According to DFT-PBE, La3Ir4Si4 [Immm] has a calculated band-gap energy of 0.00 eV.
According to DFT-HSE06, Li2CuGaP2 [P-4m2] has a calculated band-gap energy of 1.38 eV.
According to a relaxation time of 10 fs in r2SCAN with spin-orbit coupling, BiCaLi [P-62m, #189] (temperature: 300, doping: 20) has a (S²σ)_max for electron doping (CRTA, τ = 10 fs, T = 300 K) of 3.9 μW/(cm K²) and a power factor S²σ at optimal hole doping at 300 K for a relaxation time of 10 fs of 3.8 μW/(cm K²).
At the r2SCANh level, spinel Al2CdO4 shows a ΔHf of -2.72 eV per atom. As measured, it has a formation enthalpy of -1917 kJ/mol (298 K, Kubaschewski's thermochemical tables).
At the r2SCAN+U level, Na13Ni7O20 [P2/m] (remark: the magnetic order is undecided) shows a net magnetic moment μ of 0.03 μB per atom.
According to r2SCAN+rVV10, CuFeO(OH)2F [P21] has a volume per atom of 8.6 Å³/atom.
At the DFT-r2SCAN level, Na2CuTaSe4 [I222] shows a volume per atom of 31.1 Å³/atom.
According to HSEsol, Ga4Be5B6S20 [I-4, #82] has a volume per atom of 15.9 Å³/atom.